Computed values

compound; symmetry; system; observed; theory; remark; volume [Å^3/atom]
NiSbTe; #31; -; -; AM05; -; 21.3
Mg2Sc2Au3Zn; #115; -; -; HSE; -; 18.4
BaSnZr2O6; #44; -; -; GGA-PBEsol; -; 14.5
TiSnO4; #119; -; -; LAK; -; 12.9
BAlAs2; Pmm2; -3% biaxial strain in the (001) plane; -; r²SCAN; -; 17.3
L12 CrNi3; Pm-3m; +2% uniaxial strain along [001]; -; HSE; doubtful; 11.6
NiAg2Si; #139; -; -; MACE-MPA-0 (machine-learned potential); -; 14.9
ordered In0.625Ga0.375Sb; #160; -; -; PET-OMAD-S (machine-learned potential); -; 32.3
silicon ditelluride; #122; +1.6% axial strain in the [001] direction; -; r²SCAN; -; 34.6
MgGe2; #166; -; -; GGA-PBEsol; -; 20.7
CaZn2PBr3; #6; -; -; PET-OMAD-S+D3(BJ) (machine-learned potential); -; 25.0
Rh2Cu3Al3; #189; -; -; revTPSS; -; 13.5
Sr3VAsO8; #160; -; -; r²SCAN+D3(BJ)-ATM; -; 13.8
ordered In0.25Ga0.25Al0.5P; #38; (001) biaxial strain, ε = -0.5%; -; GGA-PBEsol; -; 21.4
Au2Se; P-3m1; -; -; GGA-PBEsol; -; 19.5
Ca2CrN2; #12; -; -; r²SCAN; -; 15.5
CdBe6S7; #160; -; -; r²SCAN; -; 15.8
K3OI; Pm-3m; -; volume 29.49 Å³/atom (diffraction); r²SCAN+D4; -; 29.4
Tl2SrPbBr6; #146; -; -; SevenNet-l3i5 (machine-learned potential); -; 40.6
ordered Ba0.5Ca0.5S; #194; -; -; GGA-PBEsol; -; 26.4
K2NiF4-type rubidium tetrafluorozincate; -; -; -; r²SCAN; -; 16.7
Ga6P3As2Sb; Pmm2; -; -; r²SCAN+D3(BJ); -; 22.1
Bi2ScAlO6; #146; (0001) biaxial strain, ε = -0.75%; -; r²SCAN+D3(BJ); -; 12.1
Y2ScZn; #99; -; -; PET-OMat-S (machine-learned potential); -; 25.8
SrMgNI; P63mc; -; -; PET-OMAD-S (machine-learned potential); -; 21.3
10H-ZnS; P63mc; +0.75% biaxial strain in the (11-20) plane; unstrained ZnS (10-layer polytype, P63mc): volume 19.76 Å³/atom (diffraction); Stillinger-Weber (force field); -; 19.9
SrNiSeO6; #149; external pressure of 6 GPa; -; GGA-PBEsol; -; 11.7
Pb3MgS2Se2; #160; -; -; DFT-LDA; -; 24.7
ordered Mg0.8Zn0.2O; #166; -; -; r²SCAN; -; 9.3
GaIn3N3As; P3m1; -; -; PET-OMAD-S (machine-learned potential); -; 17.0
tetragonal yttrium disilicide; -; (001) biaxial strain, ε = +1.5%; unstrained YSi2 (P6/mmm): volume 17.53 Å³/atom (diffraction); HISS; -; 19.0
bcc elemental tantalum; -; (111) biaxial strain, ε = -0.5%; unstrained Ta (Im-3m): volume 18.01 Å³/atom (diffraction); r²SCAN+SOC; -; 18.0